Q: What does HSE06 give for Na4BiInO6 (C2, no. 5)?
A: The average volume per atom is 13 Å3/atom.

Q: What does r2SCAN+rVV10 give for Cs2NiF6 (Fm-3m, no. 225)?
A: The average volume per atom is 19 Å3/atom.

Task: estimate the r2SCAN+rVV10 result for AgScS2 (Pbcn, no. 60).
Answer: average volume per atom 19 Å3/atom

Task: estimate the r²SCAN result for Sc2NCl (R-3m, no. 166).
Answer: average volume per atom 15 Å3/atom

Task: estimate the r2SCAN+rVV10 result for Na4BaSb2 (R-3m, no. 166).
Answer: average volume per atom 31 Å3/atom

Q: What does r2SCAN+rVV10 give for CaAuAl (Pnma, no. 62)?
A: The average volume per atom is 21 Å3/atom.

When TiSnSb (Fddd) is measured, the volume is 21.56 Å³/atom (diffraction).
Task: estimate the r²SCAN result for TiSnSb (Fmmm, no. 69).
Answer: average volume per atom 22 Å3/atom

Task: estimate the r2SCAN+rVV10 result for RaCd2As2 (P-3m1, no. 164).
Answer: average volume per atom 28 Å3/atom

Task: estimate the r²SCAN result for Ti2NbO2N3 (Cmcm, no. 63).
Answer: average volume per atom 12 Å3/atom

Task: estimate the r²SCAN result for NaNiH3 (Pm-3m, no. 221).
Answer: average volume per atom 8 Å3/atom

Task: estimate the r²SCAN result for Mg2Al3Ge4 (P-3m1, no. 164).
Answer: average volume per atom 19 Å3/atom

Task: estimate the r2SCAN+D4 result for SiPCl (Pmn21).
Answer: average volume per atom 23 Å3/atom

Q: What does r2SCAN+rVV10 give for ThGeTe (I4/mmm)?
A: The average volume per atom is 27 Å3/atom.

Task: estimate the r2SCAN+D4 result for CdBrF (R-3m, no. 166).
Answer: average volume per atom 21 Å3/atom

Experimentally, BiSeI (Pnma) has a volume of 32.34 Å³/atom (293 K, diffraction).
Task: estimate the r2SCAN+rVV10 result for BiSeI (Pnma, no. 62).
Answer: average volume per atom 33 Å3/atom

Task: estimate the PBEsol result for NiHgIn4 (Cmmm, no. 65).
Answer: average volume per atom 22 Å3/atom

As measured, SrZn2Sb2 (P-3m1) has a volume of 27.06 Å³/atom (diffraction).
Q: What does HSE06 give for SrZn2Sb2 (P-3m1)?
A: The average volume per atom is 27 Å3/atom.

Task: estimate the r²SCAN result for tetragonal Na3PO4 (spin polarisation off).
Answer: average volume per atom 12 Å3/atom

Q: What does r²SCAN give for BaLaOs2N4 (I4/mmm)?
A: The average volume per atom is 15 Å3/atom.

Task: estimate the r²SCAN result for Mg3Pt3SnSb2 (Imm2, no. 44).
Answer: average volume per atom 21 Å3/atom

As measured, Li2TeO3 (C2/m) has a volume of 27.53 Å³/atom (diffraction).
Task: estimate the r2SCAN+rVV10 result for Li2TeO3 (P21/c).
Answer: average volume per atom 12 Å3/atom

Q: What does r²SCAN give for Mg2RhH6 (Fm-3m, no. 225)?
A: The average volume per atom is 8 Å3/atom.

Task: estimate the rev-vdW-DF2 result for InSnSeCl (Pmn21).
Answer: average volume per atom 28 Å3/atom

Q: What does r²SCAN give for PdSb6 (R-3, no. 148)?
A: The average volume per atom is 27 Å3/atom.

Q: What does PBE give for Y3Os2Ge3 (Cmcm, no. 63)?
A: The average volume per atom is 20 Å3/atom.

Task: estimate the r2SCAN+U result for KMo3O9 (C2/m, no. 12).
Answer: average volume per atom 12 Å3/atom

Q: What does r²SCAN give for Cu2MgHfSe4 (Pm, no. 6)?
A: The average volume per atom is 21 Å3/atom.

Q: What does r2SCAN+D4 give for Bi2CdS4 (C2/m)?
A: The average volume per atom is 25 Å3/atom.

Q: What does r²SCAN give for As8O11 (P1, no. 1)?
A: The average volume per atom is 17 Å3/atom.

Task: estimate the r²SCAN result for NaBaAu4 (F-43m).
Answer: average volume per atom 23 Å3/atom

Task: estimate the r²SCAN result for H2B2P2O7 (C2, no. 5).
Answer: average volume per atom 11 Å3/atom

Task: estimate the r²SCAN result for KSrGeP2 (Fmmm, no. 69).
Answer: average volume per atom 29 Å3/atom